Simulation summary

According to PBE+D3(BJ), Cd2HgCl6 (space group C2/m) has a lowest zone-center optical phonon frequency (negative if imaginary) of 29.39 cm^-1.
According to DFT (LDA), the (010) face of Ti2CoCu (space group P2_1/m) (film thickness 4.5 Å) has an avg. NN distance rNN of 2.346 Å, a distance between the top and bottom atomic planes of the slab of 3.081 Å and a minimum interatomic distance of 2.280 Å.
At the DFT (LDA) level, an atomically thin sheet of MgSn5O6 (space group Pm) (2-layer-thick film) (remark: doubtful) shows a conduction band minimum below the vacuum level of 3.2 eV.
According to DFT (LDA), the point defect P(Se) (site 1 of 3) in Hf2ZrSe6 (space group P-3m1) (on 1 of 24 sublattice sites) (remark: doubtful: it includes the strain energy of another functional's geometry) has a substitution energy of 1.7 eV.
According to MACE-MPA-0 (machine-learned potential), NaNbO3 (space group R3m) has a V/N of 13 Å³/atom. As measured, NaNbO3 (Pbcm) has a volume of 11.88 Å³/atom (diffraction).
At the SCAN level, a (11-20) slab of Na2HCl (slab thickness ca. 7 Å, Miller indices {110} referred to the underlying cubic lattice) shows a conduction band minimum below the vacuum level of 1.1 eV.
According to MACE-MPA-0+D3(BJ) (machine-learned potential), the neutral point defect O(i) in Hg2GeO4 (space group Fddd) (28-atom supercell, referenced to the pure elements) has a formation energy E_f of 1.4 eV.
According to DFT (r2SCAN), Ge4SnSiN8 (space group Pm) (remark: doubtful) has a hole effective mass (harmonic mean over directions) of 4.707 m₀.
At the MEAM (force field) level, FeCoNi (space group Imm2) (remark: without LO-TO splitting) shows a highest Γ-point phonon frequency of 286 cm^-1.
At the SevenNet-l3i5 (machine-learned potential) level, ordered Ge1.5Si1.5N4 (space group P31c) shows a second-order elastic constant C44 of 98.00 GPa, a Voigt-Reuss-Hill Poisson ratio ν_VRH of 0.264 and a theoretical Vickers hardness (Hv, empirical model) of 15.38 GPa.
At the WC level, NaLiTaNbO6 (space group R3) (remark: doubtful: it includes the strain energy of another functional's geometry) shows a ΔH_mix relative to Li2TaNbO6 (R3) and Na2TaNbO6 (R3) of 18.11 meV atom⁻¹.
According to r²SCAN+D3(BJ), SnGeSSe3 (space group Pm) has a V/N of 24 Å³/atom.
According to DFT (PBEsol), the (110) face of HfTaC2 (space group P4/mmm) (film thickness 6.8 Å) has a mean density of states in a window of roughly ±0.2 eV centred on EF of 0.269 states/eV per atom.
At the rev-vdW-DF2 level, the neutral point defect S(Sb) (site 2 of 2) in a sheet of GeSb2S4 (calculated in a cell of 28 atoms) (remark: doubtful) shows a total spin moment per cell of 0.314 μ_B and a maximum site-projected spin moment of 0.039 μ_B.
At the DFT (PBEsol) level, the (110) face of MoCoSi (space group F-43m) (film thickness 3.9 Å) shows a mean density of states in a window of roughly ±0.2 eV centred on EF of 1.152 states/eV per atom, a spin polarization near EF of -5.39 % and a maximum site-projected spin moment of 0.114 μ_B.
According to PBEsol+U, MgCd2ZnTe4 (space group I-4) has a hole effective mass (harmonic mean over directions) of 0.231 m₀.
At the PBE+D3(BJ) level, the neutral point defect S(Se) (site 3 of 3) in ordered WS1.25Se0.75 (space group P1) (24-atom supercell, referenced to the pure elements) shows a formation energy E_f of -0.6 eV.
At the r²SCAN+D3(BJ) level, an atomically thin sheet of GeSSe (space group P3m1) (2-layer-thick film) (remark: doubtful) shows a conduction band minimum below the vacuum level of 5.5 eV.
At the DFT (LDA) level, Ga4Al2P3SbAs2 (space group Cm) shows a formation energy from the elements of -0.4 eV per atom.
According to DFT (PBE), the (100) face of LaPt2GeSi (space group P4/nmm) (film thickness 8.7 Å) has an avg. NN distance rNN of 2.601 Å, a distance between the top and bottom atomic planes of the slab of 6.804 Å and a minimum interatomic distance of 2.414 Å.
At the DFT (PBE) level, AlIn3C2O2 (space group P3m1) (remark: doubtful: it includes the strain energy of another functional's geometry) shows a ΔH_mix relative to In2CO (P3m1) and Al2CO (P3m1) of 131.1 meV atom⁻¹.
According to DFT (PBE), LaTaO4 (space group P2/c) has a computed bandgap of 4.0 eV.
According to DFT (r2SCAN), the (100) face of La2Ni2In (space group P4/mbm) (film thickness 7.5 Å) has a vacuum work function of 2.6 eV.
According to DFT (PBEsol), the (010) surface of TiCoSi4 (space group Amm2) (5.2 Å film) (remark: doubtful: the cell's symmetry or starting geometry may have kept it from a lower structure) has a surface formation energy of 1.6 J/m².
At the DFT (PBEsol) level, the (11-20) face of 211 MAX phase Ti2AlC (film thickness 4.6 Å) shows a vacuum work function of 3.8 eV.
According to DFT (r2SCAN), the point defect Ga(Mg) (site 2 of 2) in ordered Cd0.25Mg0.75O (space group P-4m2) (on 1 of 12 sublattice sites) has a lattice parameter a of 3.314 Å, a lattice parameter c of 9.413 Å, a mean distance between the dopant and its 4 nearest neighbours of 1.888 Å and a change in cell volume per atom of 0.476 %.
At the B3LYP level, Sc2AlInO6 (space group R3) shows a computed bandgap of 5.6 eV.
At the vdW-DF-cx level, ordered Cs0.75Rb0.25Cl (space group Im-3m) shows a bulk modulus of 24 GPa.
At the DFT (PBEsol) level, Na2Sb2Te3Se (space group Pm) shows a Hill-averaged shear modulus GH of 18.44 GPa, an E_VRH of 46.61 GPa, a highest zone-center phonon frequency of the computed cell of 175.6 cm^-1, a ΔH_mix relative to NaSbTe2 (R-3m) and NaSbSe2 (R-3m) of 7.828 meV atom⁻¹, a Voigt-Reuss-Hill Poisson ratio ν_VRH of 0.264 and an aggregate compressional wave velocity VP of 3.293 km s⁻¹.
According to DFT (PBEsol), the (110) surface of SrCd (space group Pm-3m) (16.9 Å film) has a surface formation energy of 0.6 J/m².
According to DFT (PBE), the (110) face of TiHfCN (space group P4/mmm) (film thickness 4.5 Å) has a mean density of states in a window of roughly ±0.2 eV centred on EF of 0.333 states/eV per atom.
According to optB86b-vdW, InSe (space group R3m) (remark: doubtful: it includes the strain energy of another functional's geometry) has a formation energy from the elements of -0.5 eV per atom. In experiments on it, the formation enthalpy is -118 kJ/mol (at 298 K).